DFT results

crystal; space group; case; measured; theory; remark; result
Pt3MnO8; R-3m; atomically thin sheet, 2 monolayers; -; GAM; not the ground state; magnetic moment per atom 0.2 Bohr magnetons per atom
SrCr2As2; I4/mmm; -; ordered moment = 1.9 μB (for Cr, give or take 0.1, at 12 K, by neutron diffraction, on a polycrystal); HSE06 hybrid DFT; not the ground state; "electronic DOS in a window of about ±0.4 eV centered on the Fermi energy 0.346 states/eV per atom; DOS spin polarization near EF -20.30 %; maximum spin magnetic moment on a single atom 2.976 μ_B"
PdIr4Sc5; P4/mmm; -; -; r2SCAN meta-GGA; -; formation energy -1.1 eV/atom
In7N2P2Sb3; R3m; neutral indium-site vacancy (site 1 of 7), periodic cell with 42 atoms; -; HSE06 hybrid DFT; -; electronic DOS in a window of about ±0.4 eV centered on the Fermi energy 0.152 states/eV per atom
MgCN2 (magnesium cyanamide); R-3m; manganese at the magnesium position, substituted fraction x = 1/8; -; DFT (PBEsol); -; "total spin moment per cell 5 μ_B; maximum spin magnetic moment on a single atom 4.197 μ_B"
GaPt3Sr2Si4; C222; germanium at the silicon position (site 1 of 3), substituted fraction x = 1/12; -; r²SCAN-L; doubtful: it includes the strain energy of another functional's geometry; substitution energy 0.3 eV
AlCo2YC; Cmcm; (100)-oriented surface, 5.7 Å slab; -; HSE06 hybrid DFT; -; computed VBM–CBM gap 0.0 eV
CuF3 (copper(III) fluoride); C2/m; -; -; HSE06+D3; -; computed VBM–CBM gap 3.4 eV